DFT results

When NbNi2 (I4/mmm) is calculated with DFT-r2SCAN, the calculated E_g is 0.00 eV.
We ran DFT-HSE06 on a (110) slab of FePd2Zn (P4/mmm) (film thickness 7.8 Å) and found that its calculated E_g is 0.00 eV.
When a (010) slab of La3RuSn (P21/m) (film thickness 3.6 Å) is calculated with HISS, the calculated E_g is 0.00 eV.
We ran HISS on a (110) slab of PdAg8 (I4/mmm) (film thickness 12.1 Å) and found that its calculated E_g is 0.00 eV.
When a (100) slab of PdGaAl (I4mm) (film thickness 5.0 Å) is calculated with DFT-PBEsol, the calculated E_g is 0.00 eV.
When a (110) slab of Mg3PdAu (Cmcm) (film thickness 9.0 Å) is calculated with DFT-r2SCAN, the calculated E_g is 0.00 eV.
We ran vdW-DF-C09 on Ni3In (I4/mmm) and found that its calculated E_g is 0.00 eV. Experiment gives Ni3In (P63/mmc) a band gap of 0 eV (a metal, no gap).
When a (11-20) slab of Ti4SbN2S (P-6m2) (film thickness 7.9 Å) is calculated with r2SCAN+D3(BJ), the calculated E_g is 0.00 eV.